Calculated properties

Task: estimate the MACE-MPA-0+D3(BJ) (machine-learned potential) result for 3C-SiC (space group F-43m) (-3% biaxial strain in the (001) plane) (remark: without LO-TO splitting).
Answer: maximum zone-center phonon frequency (no LO-TO splitting) 792 1/cm
In the lab, unstrained SiC (3C (zinc blende), F-43m) shows a highest zone-centre phonon of 797.5 cm⁻¹ (292 K, FTIR reflectance).

Task: estimate the PET-OMAD-S+D3(BJ) (machine-learned potential) result for LiGaS2 (space group P-3m1) (-3% biaxial strain in the (0001) plane).
Answer: energy relative to the unstrained structure 19.23 meV atom⁻¹ and mean in-plane normal stress in the tension-positive convention -7.045 GPa

Q: What does DFT (PBE) give for MgCuO2 (space group Cm, monoclinic)?
A: The formation energy from the elements is -1.46 eV atom⁻¹.

Q: What does rSCAN give for WReS3Se (space group P3m1, trigonal) (remark: doubtful: it includes the strain energy of another functional's geometry)?
A: The formation energy from the elements is -0.54 eV atom⁻¹.

Task: estimate the DFT (PBEsol) result for Co3Ni2Si10 (space group Immm) (-1% biaxial strain in the (001) plane).
Answer: average volume per atom 12.5 Å³/atom

Task: estimate the PW91 result for Mg6S3SeTe2 (space group P3m1, trigonal).
Answer: theoretical smallest direct gap 1.504 eV

Task: estimate the DFT (PBE) result for a two-dimensional structure of WMoS4 (isotropic in-plane strain of -1%).
Answer: theoretical smallest direct gap 1.787 eV

Task: estimate the PW91 result for Ni7Si4 (space group P-6m2).
Answer: near-Fermi-level density of states (DOS, window half-width ≈ 0.4 eV) 0.504 states/eV per atom

Task: estimate the DFT (PBEsol) result for Ag2CuSn (space group Pm, monoclinic) (biaxial ε∥ = +1.2%, (001) plane).
Answer: longest Cu–neighbour distance in the first coordination sphere 3.101 Å and strain perpendicular to the (001) plane -1.647 %

Task: estimate the PET-OMat-S (machine-learned potential) result for LiMn4O8 (space group R-3m, rhombohedral) (uniaxial strain ε = +1% along [0001]).
Answer: average volume per atom 11.6 Å³/atom
Experimentally, unstrained LiMn4O8 (P213) has a volume of 10.42 Å³/atom (293 K, diffraction).

Q: What does DFT (PBE) give for Mg2Ti3O8 (space group P6_3mc, hexagonal)?
A: The volumetric mass density is 3.657 g/cm³, the mean nearest-neighbor separation is 1.963 Å, the cell parameter a is 5.957 Å, the cell length c is 9.463 Å and the average of the 6 shortest interatomic distances from the Ti site is 1.984 Å.

Task: estimate the hybrid DFT (HSE06) result for a two-dimensional structure of As (+1% in-plane uniaxial strain perpendicular to the shortest lattice vector).
Answer: electron affinity 3.58 eV

Q: What does MACE-MPA-0 (machine-learned potential) give for Sb2V2P3Cl3 (space group Pmm2, orthorhombic) (under 1 GPa)?
A: The average volume per atom is 22.6 Å³/atom.

Task: estimate the HSE06@PBE result for Mg4HfSiO8 (space group C2/m).
Answer: theoretical smallest direct gap 5.118 eV

Task: estimate the GFN1-xTB (tight binding) result for ZrSi3CGe3 (space group R3m, rhombohedral) (remark: doubtful: it relaxed to a cell whose proportions differ from the given one's by over 8%).
Answer: theoretical band-gap energy 0.00 eV

Task: estimate the MACE-MPA-0 (machine-learned potential) result for W2MoSi6 (space group C222, orthorhombic) (+2.4% (100) biaxial strain, out-of-plane dimension fixed).
Answer: energy relative to the unstrained structure 33.05 meV atom⁻¹ and mean in-plane normal stress in the tension-positive convention 15.12 GPa

Q: What does DFT (LDA) give for HfZrN2 (space group P4/mmm, tetragonal) (biaxial ε∥ = +2.4%, (001) plane)?
A: The near-Fermi-level density of states (DOS, window half-width ≈ 0.2 eV) is 0.320 states/eV per atom and the average Fermi velocity is 9.873 10⁵ m/s.

Task: estimate the PET-OMat-S (machine-learned potential) result for WSiC2 (space group P63mc) (-1% biaxial strain in the (11-20) plane).
Answer: energy relative to the unstrained structure 3.036 meV atom⁻¹ and mean in-plane normal stress in the tension-positive convention -3.971 GPa

Q: What does revTPSS give for CdHgZnSe3 (space group Imm2, orthorhombic) (keeping the CdHgZnS3 lattice)?
A: The theoretical smallest direct gap is 0.631 eV.

Q: What does MACE-MPA-0 (machine-learned potential) give for ZnIn2GeO6 (space group P-6m2, hexagonal)?
A: The isotropic shear modulus μ (Hill approximation) is 40.04 GPa, the E_Hill is 107.5 GPa, the C11 is 213.4 GPa, the C12 is 140.6 GPa, the C13 is 92.02 GPa and the C33 is 96.75 GPa.

Q: What does LAK give for HfZrSiGe (space group Pm, monoclinic)?
A: The near-Fermi-level density of states (DOS, window half-width ≈ 0.2 eV) is 0.286 states/eV per atom.

Task: estimate the PET-OMat-S (machine-learned potential) result for In4SbP3 (space group P-43m, cubic).
Answer: minimum optical phonon frequency ω_min at the Γ point (imaginary modes negative) 55.76 1/cm

Q: What does DFT (r2SCAN) give for CsCu2Br3 (space group Cmcm, orthorhombic)?
A: The conduction-band effective mass is 0.35 m0.

Q: What does DFT (PBEsol) give for beta-Li2SO4 (uniaxial strain ε = -2.25% along [010])?
A: The energy relative to the unstrained structure is 0.993 meV atom⁻¹ and the σ (uniaxial, tension positive) is -1.160 GPa.